First-principles data

compound	space group	system	theory	calculated energy gap [eV]	experiment
A15 Mo<sub>3</sub>Si	Pm-3n	-	HSEsol	0.00	band gap = 0 eV (a metal, no gap)
Hf2TaNbCr8	P-4m2	1 + 1 superlattice	HSE06	0.00	-
HfTiTe3	P21/m	-	TASK	0.00	-
delafossite CuGaO<sub>2</sub>	-	-	HSE06	2.41	band gap = 2.55 eV (powder, optical absorption)
SrAlBi2	P4/mmm	-	LDA	0.00	-
MgY3Al2	P4/mmm	-	HSE06	0.00	-
SSc<sub>2</sub>Sn	R-3m	-	r2SCAN	0.00	-
GaPd<sub>2</sub>Sr<sub>2</sub>	Fdd2	-	GAM	0.00	-
rock-salt OZn	-	-	HSE06	2.62	OZn (P63mc): band gap = 3.37 eV (300 K)
Ti2TaNb	Pmm2	1 + 1 superlattice	PBEsol	0.00	-
La2ZnCdSi2	Imm2	1 + 1 superlattice	r2SCAN	0.00	-
Cs<sub>2</sub>LaN<sub>4</sub>Re	I-4	-	AM05	1.94	-
BiNbO<sub>4</sub>	Cmc2<sub>1</sub>	-	LDA	2.34	BiNbO4 (phase not stated): band gap = 2.6 eV
BaSrCu2Si4	Amm2	1 + 1 superlattice	r2SCAN+D4	0.00	-
PbSe<sub>2</sub>Sn	R3m	-	HSE06	0.89	-
K2TaNbO6	R3m	1 + 1 superlattice	HSE06	3.73	KTa0.5Nb0.5O3 (alloy): band gap = 3.6 eV